Computed values

Compound & Symmetry & Case & Theory & Remark & Result & observed \\
\hline
Co8NbW2Ti & P3m1, No. 156 & - & MACE-MPA-0 (machine-learned potential) & - & elastic constant C44 66.39 GPa; Poisson's ratio (Hill) 0.332; longitudinal wave velocity of the polycrystalline aggregate 5.383 km s⁻¹; transverse wave speed c_T in a polycrystalline solid 2.699 km s⁻¹; Θ_D (elastic) 389.4 K & - \\
MnCo2Ni & I-4m2 & - & PET-OMat-S (machine-learned potential) & - & elastic constant C44 191.2 GPa; Poisson's ratio (Hill) 0.141; longitudinal wave velocity of the polycrystalline aggregate 5.668 km s⁻¹; transverse wave speed c_T in a polycrystalline solid 3.663 km s⁻¹; Θ_D (elastic) 547.6 K & - \\
Al2CuCo3 & P3m1, No. 156 & - & EAM (force field) & doubtful: it relaxed to a cell whose proportions differ from the given one's by over 8% & elastic constant C44 29.59 GPa; Poisson's ratio (Hill) 0.327; longitudinal wave velocity of the polycrystalline aggregate 4.642 km s⁻¹; transverse wave speed c_T in a polycrystalline solid 2.356 km s⁻¹; Θ_D (elastic) 335.1 K & - \\
HgInSbSe & R3m & - & SevenNet-l3i5 (machine-learned potential) & - & elastic constant C44 12.16 GPa; Poisson's ratio (Hill) 0.351; longitudinal wave velocity of the polycrystalline aggregate 2.994 km s⁻¹; transverse wave speed c_T in a polycrystalline solid 1.433 km s⁻¹; Θ_D (elastic) 148.1 K & - \\
Ca3Mg3In2Ga & P-62m & - & PET-OMAD-S (machine-learned potential) & - & elastic constant C44 37.04 GPa; Poisson's ratio (Hill) 0.284; longitudinal wave velocity of the polycrystalline aggregate 4.095 km s⁻¹; transverse wave speed c_T in a polycrystalline solid 2.248 km s⁻¹; Θ_D (elastic) 253.4 K & - \\
Ru3Ta & Pm-3m, No. 221 & at the lattice parameters of VRu3 & PBEsol & - & elastic constant C44 248.0 GPa; Poisson's ratio (Hill) 0.310; longitudinal wave velocity of the polycrystalline aggregate 6.621 km s⁻¹; transverse wave speed c_T in a polycrystalline solid 3.475 km s⁻¹; Θ_D (elastic) 488.7 K & - \\
CuPtCo2 & P4mm, No. 99 & - & PET-OMat-S (machine-learned potential) & - & elastic constant C44 112.0 GPa; Poisson's ratio (Hill) 0.306; longitudinal wave velocity of the polycrystalline aggregate 4.838 km s⁻¹; transverse wave speed c_T in a polycrystalline solid 2.555 km s⁻¹; Θ_D (elastic) 367.2 K & - \\
Al3In3As5Sb & P3m1, No. 156 & - & PET-MAD-S 1.6 (machine-learned potential) & - & elastic constant C44 27.07 GPa; Poisson's ratio (Hill) 0.286; Vickers hardness (empirical model) 4.467 GPa; longitudinal wave velocity of the polycrystalline aggregate 4.534 km s⁻¹; transverse wave speed c_T in a polycrystalline solid 2.481 km s⁻¹; Θ_D (elastic) 276.1 K & - \\
Al4Ru5Ti & P4/mmm, No. 123 & - & PET-OMat-S (machine-learned potential) & - & elastic constant C44 103.9 GPa; Poisson's ratio (Hill) 0.287; longitudinal wave velocity of the polycrystalline aggregate 6.396 km s⁻¹; transverse wave speed c_T in a polycrystalline solid 3.494 km s⁻¹; Θ_D (elastic) 483.7 K & - \\
Ni3IrGe2 & P3m1, No. 156 & - & PET-OMat-S (machine-learned potential) & - & elastic constant C44 24.92 GPa; Poisson's ratio (Hill) 0.420; longitudinal wave velocity of the polycrystalline aggregate 4.366 km s⁻¹; transverse wave speed c_T in a polycrystalline solid 1.620 km s⁻¹; Θ_D (elastic) 234.1 K & - \\
CoSb2O6 (cobalt antimonate) & P-31m, No. 162 & - & r2SCAN & - & elastic constant C44 53.11 GPa; largest single-site spin moment (m_max) 2.738 Bohr magnetons; Poisson's ratio (Hill) 0.309; longitudinal wave velocity of the polycrystalline aggregate 6.055 km s⁻¹; transverse wave speed c_T in a polycrystalline solid 3.184 km s⁻¹; Θ_D (elastic) 469.1 K & CoSb2O6 (P42/mnm): ordered moment = 3.3 μB (powder, for Co, neutron diffraction) \\
CsLuTe2 & P63/mmc & - & MACE-MPA-0 (machine-learned potential) & - & elastic constant C44 13.15 GPa; Poisson's ratio (Hill) 0.260; longitudinal wave velocity of the polycrystalline aggregate 2.587 km s⁻¹; transverse wave speed c_T in a polycrystalline solid 1.472 km s⁻¹; Θ_D (elastic) 143.7 K & - \\
Al4CuIr5 & P4/mmm, No. 123 & - & MACE-MPA-0 (machine-learned potential) & - & elastic constant C44 134.1 GPa; Poisson's ratio (Hill) 0.310; longitudinal wave velocity of the polycrystalline aggregate 5.400 km s⁻¹; transverse wave speed c_T in a polycrystalline solid 2.834 km s⁻¹; Θ_D (elastic) 396.0 K & - \\
PdCuAu6 & I4/mmm & - & EAM (force field) & - & elastic constant C44 52.12 GPa; Poisson's ratio (Hill) 0.405; longitudinal wave velocity of the polycrystalline aggregate 3.476 km s⁻¹; transverse wave speed c_T in a polycrystalline solid 1.390 km s⁻¹; Θ_D (elastic) 185.7 K & - \\
CuPd7 & I4/mmm, No. 139 & - & GFN1-xTB (tight binding) & - & elastic constant C44 31.52 GPa; Poisson's ratio (Hill) 0.425; longitudinal wave velocity of the polycrystalline aggregate 3.937 km s⁻¹; transverse wave speed c_T in a polycrystalline solid 1.418 km s⁻¹; Θ_D (elastic) 192.6 K & - \\
CrMo8 & I4/mmm, No. 139 & - & MACE-MPA-0 (machine-learned potential) & - & elastic constant C44 85.66 GPa; Poisson's ratio (Hill) 0.337; longitudinal wave velocity of the polycrystalline aggregate 6.727 km s⁻¹; transverse wave speed c_T in a polycrystalline solid 3.339 km s⁻¹; Θ_D (elastic) 449.3 K & - \\
Zn3MgSe4 & P-43m, No. 215 & - & PBEsol & - & elastic constant C44 32.65 GPa; Poisson's ratio (Hill) 0.325; longitudinal wave velocity of the polycrystalline aggregate 4.376 km s⁻¹; transverse wave speed c_T in a polycrystalline solid 2.229 km s⁻¹; Θ_D (elastic) 260.5 K & - \\
Ba4BiTe2Br & I4/mmm & - & PET-OMAD-S+D3(BJ) (machine-learned potential) & - & elastic constant C44 8.13 GPa; Poisson's ratio (Hill) 0.290; longitudinal wave velocity of the polycrystalline aggregate 3.103 km s⁻¹; transverse wave speed c_T in a polycrystalline solid 1.686 km s⁻¹; Θ_D (elastic) 164.0 K & - \\
Cd5Se4Te & R3m, No. 160 & - & PET-MAD-S 1.6 (machine-learned potential) & - & elastic constant C44 13.19 GPa; Poisson's ratio (Hill) 0.349; longitudinal wave velocity of the polycrystalline aggregate 3.418 km s⁻¹; transverse wave speed c_T in a polycrystalline solid 1.646 km s⁻¹; Θ_D (elastic) 177.2 K & - \\
TiMnFe2 & P4/mmm & - & MACE-MPA-0 (machine-learned potential) & - & elastic constant C44 96.07 GPa; Poisson's ratio (Hill) 0.299; longitudinal wave velocity of the polycrystalline aggregate 6.000 km s⁻¹; transverse wave speed c_T in a polycrystalline solid 3.215 km s⁻¹; Θ_D (elastic) 461.0 K & - \\
SrLi2O2 & P-3m1, No. 164 & - & MACE-MPA-0 (machine-learned potential) & - & elastic constant C44 51.79 GPa; Poisson's ratio (Hill) 0.245; longitudinal wave velocity of the polycrystalline aggregate 6.078 km s⁻¹; transverse wave speed c_T in a polycrystalline solid 3.531 km s⁻¹; Θ_D (elastic) 505.1 K & - \\
B2 GaRh & - & - & r2SCAN & - & elastic constant C44 79.55 GPa; Poisson's ratio (Hill) 0.362; longitudinal wave velocity of the polycrystalline aggregate 5.270 km s⁻¹; transverse wave speed c_T in a polycrystalline solid 2.451 km s⁻¹; Θ_D (elastic) 344.4 K & - \\
LiMgPdPb & F-43m & - & HSE06 & - & elastic constant C44 51.77 GPa; Poisson's ratio (Hill) 0.307; longitudinal wave velocity of the polycrystalline aggregate 3.656 km s⁻¹; transverse wave speed c_T in a polycrystalline solid 1.931 km s⁻¹; Θ_D (elastic) 245.5 K & - \\
AlMo2Nb3 & P4/mmm, No. 123 & - & MACE-MPA-0 (machine-learned potential) & - & elastic constant C44 41.24 GPa; Poisson's ratio (Hill) 0.353; longitudinal wave velocity of the polycrystalline aggregate 5.690 km s⁻¹; transverse wave speed c_T in a polycrystalline solid 2.715 km s⁻¹; Θ_D (elastic) 354.6 K & - \\
Ta2Li2SeTe3 & P3m1, No. 156 & 4 GPa & CHGNet 0.3.0 (machine-learned potential) & - & elastic constant C44 29.38 GPa; Poisson's ratio (Hill) 0.363; longitudinal wave velocity of the polycrystalline aggregate 3.415 km s⁻¹; transverse wave speed c_T in a polycrystalline solid 1.585 km s⁻¹; Θ_D (elastic) 195.3 K & - \\
Rb2Cd2SbBi & P4mm, No. 99 & - & r2SCAN & - & elastic constant C44 7.64 GPa; Poisson's ratio (Hill) 0.277; longitudinal wave velocity of the polycrystalline aggregate 2.518 km s⁻¹; transverse wave speed c_T in a polycrystalline solid 1.398 km s⁻¹; Θ_D (elastic) 141.1 K & - \\
RuW2Ta2 & I4/mmm, No. 139 & - & PET-OMat-S (machine-learned potential) & - & elastic constant C44 101.4 GPa; Poisson's ratio (Hill) 0.322; longitudinal wave velocity of the polycrystalline aggregate 4.841 km s⁻¹; transverse wave speed c_T in a polycrystalline solid 2.483 km s⁻¹; Θ_D (elastic) 325.3 K & - \\
Mn2YB2 & I4/mmm, No. 139 & - & MACE-MPA-0 (machine-learned potential) & - & elastic constant C44 98.16 GPa; Poisson's ratio (Hill) 0.186; longitudinal wave velocity of the polycrystalline aggregate 5.801 km s⁻¹; transverse wave speed c_T in a polycrystalline solid 3.604 km s⁻¹; Θ_D (elastic) 515.3 K & - \\
Lu5Se4P & I4/mmm & - & SevenNet-l3i5 (machine-learned potential) & - & elastic constant C44 17.67 GPa; Poisson's ratio (Hill) 0.334; longitudinal wave velocity of the polycrystalline aggregate 3.721 km s⁻¹; transverse wave speed c_T in a polycrystalline solid 1.860 km s⁻¹; Θ_D (elastic) 220.9 K & - \\
AgHF2 (silver bifluoride) & P63/mmc, No. 194 & - & SevenNet-0 (machine-learned potential) & - & elastic constant C44 3.33 GPa; Poisson's ratio (Hill) 0.447; longitudinal wave velocity of the polycrystalline aggregate 3.127 km s⁻¹; transverse wave speed c_T in a polycrystalline solid 0.972 km s⁻¹; Θ_D (elastic) 135.2 K & - \\
Au2Ni7 & P-62m, No. 189 & - & r2SCAN & - & elastic constant C44 24.99 GPa; largest single-site spin moment (m_max) 0.887 Bohr magnetons & - \\
Co6RhMo & P4/mmm, No. 123 & - & PET-OMat-S (machine-learned potential) & - & elastic constant C44 153.2 GPa; Poisson's ratio (Hill) 0.241; longitudinal wave velocity of the polycrystalline aggregate 5.477 km s⁻¹; transverse wave speed c_T in a polycrystalline solid 3.200 km s⁻¹; Θ_D (elastic) 466.3 K & - \\